Simulation summary

With PET-MAD-S 1.6 (machine-learned potential), we obtain for NaNO2 (Imm2) (remark: without LO-TO splitting) a highest optical phonon frequency at Γ of 1329 cm^-1. In the lab, it shows a highest zone-centre phonon of 1327 cm⁻¹ (powder, Raman). Calculations on titanium nitride (TiN) with DFT (PBE) (remark: without LO-TO splitting) yield a highest optical phonon frequency at Γ of 507 cm^-1. Calculations on cubic Na$_2$AgSbBr$_6$ (#225) with DFT (PBEsol) (remark: without LO-TO splitting) yield a highest optical phonon frequency at Γ of 189 cm^-1. Calculations on a 2D form of lead oxide (PbO) (+2% uniaxial strain along the shortest lattice vector) with rev-vdW-DF2 (remark: doubtful: the result may have an error that comes from the set-up or the analysis; without LO-TO splitting) yield a highest optical phonon frequency at Γ of 482 cm^-1. Calculations on YPS4 (I-4) with DFT (PBE) (remark: without LO-TO splitting) yield a highest optical phonon frequency at Γ of 531 cm^-1. With DFT (PBEsol), we obtain for anduoite (RuAs$_2$) (+1.6% equibiaxial strain in (001)) (remark: without LO-TO splitting) a highest optical phonon frequency at Γ of 290 cm^-1. With DFT-LDA, we obtain for rock salt HfC (remark: without LO-TO splitting) a highest optical phonon frequency at Γ of 458 cm^-1. With PET-MAD-S 1.6 (machine-learned potential), we obtain for B2 RuAl (-1.5% equibiaxial strain in (111)) (remark: without LO-TO splitting) a highest optical phonon frequency at Γ of 346 cm^-1.